Crystal; Space group; Case; Theory; Remark; Result; lab value
ScAl5N6; P3m1; -; PET-MAD-S 1.6 (machine-learned potential); -; "elastic constant C44 62.44 GPa; Poisson's ratio (Hill average) 0.291; longitudinal speed of sound in a polycrystal 9.572 km/s; transverse speed of sound in a polycrystal 5.196 km/s; elastic Debye temperature 775.0 K"; -
Pd2HgAg; C2/m; -; r²SCAN; -; volume 17 Å³/atom; -
LiSrIn3P4; P-43m; -; GGA-PBEsol; -; "density 4.021 g/cm³; mean distance to the nearest neighbour 2.562 Å; lattice constant a 6.149 Å; mean distance from the Li site to its 4 nearest neighbours 2.477 Å"; -
Sr2PH; P4/mmm; -; GGA-PBE; -; lowest optical phonon at the zone centre (negative if imaginary) -29.81 cm⁻¹; -
GeS2; I-42d; uniaxially strained by +3% along [110]; HSE06@PBE; -; calculated band gap 3.6 eV; unstrained GeS2 (amorphous, glass): optical gap = 3.2 eV (approximate)
ScAlN2; C2; -; GGA-PBEsol; doubtful: it includes the strain energy of another functional's geometry; formation energy -1.6 eV/atom; -
Co2Ag3; R-3m; -; GGA-PBEsol; -; magnetic moment 0.7 μB/atom; -
MgZn3O4; I-42m; -; PBE0@PBE; -; calculated band gap 3.8 eV; Mg0.25Zn0.75O (alloy, wurtzite, P63mc): band gap = 3.8 eV (film, 300 K, optical absorption)
Li2GeWO6; P4/m; -; HSE; -; calculated band gap 3.0 eV; -
MoSTe; R3m; +1.5% (0001) biaxial strain; PBE+D3(BJ); -; calculated smallest direct gap 1.290 eV; -
InBSF4; F-43m; -; GGA-PBE; doubtful: it includes the strain energy of another functional's geometry; formation energy -1.8 eV/atom; -
TaVO5; P2_1/m; -; PET-OMat-S (machine-learned potential); -; volume 13 Å³/atom; TaVO5 (Pnma): volume = 16.19 Å³/atom (diffraction)